Measurements on InN (P63mc) find a volume of 15.39 Å³/atom (diffraction). optB88-vdW gives B1 InN a volume per atom of 13.3 Å³ per atom. Experimentally, unstrained NiFe (P4/mmm) has a volume of 11.49 Å³/atom (diffraction). MEAM (force field) gives L10 NiFe (P4/mmm) (+1% biaxial strain in the (110) plane) a volume per atom of 11.6 Å³ per atom. When unstrained K2GeF6 (P-3m1) is measured, the volume is 14.13 Å³/atom (diffraction). PET-OMAD-S (machine-learned potential) predicts that trigonal K2GeF6 (+1.5% uniaxial strain along [0001]) has a volume per atom of 14.4 Å³ per atom. PET-OMat-S (machine-learned potential) gives Ti6AlSiC4 (P-6m2) (+3% biaxial strain in the (0001) plane) a volume per atom of 13.0 Å³ per atom. PET-MAD-S 1.6 (machine-learned potential) gives Ga3NPAs (Cm) (+2% biaxial strain in the (001) plane) a volume per atom of 18.0 Å³ per atom. PET-OMAD-S (machine-learned potential) gives Li2HOCl (Pnma) (-1.2% biaxial strain in the (001) plane) a volume per atom of 14.3 Å³ per atom. r2SCAN gives GeSb2Te4 (I-4m2) (at 1 GPa) a volume per atom of 31.1 Å³ per atom. optB88-vdW predicts that TaNbS5 (Amm2) (at 1.5 GPa) has a volume per atom of 24.4 Å³ per atom. SevenNet-l3i5 (machine-learned potential) gives Sr2ZrTiO6 (Pmm2) a volume per atom of 13.8 Å³ per atom. As measured, unstrained Sb (R-3m) has a volume of 30.21 Å³/atom (299 K, diffraction). LDA predicts that rhombohedral Sb (R-3m) (+1% biaxial strain in the (0001) plane) has a volume per atom of 30.0 Å³ per atom. PET-MAD-S 1.6+D3(BJ) (machine-learned potential) gives InAl2Sb3 (I-4m2) a volume per atom of 30.7 Å³ per atom. Measurements on LaAlO3 (Pm-3m) find a volume of 11.08 Å³/atom (diffraction). SevenNet-0 (machine-learned potential) gives LaAlO3 (Imma) a volume per atom of 11.1 Å³ per atom.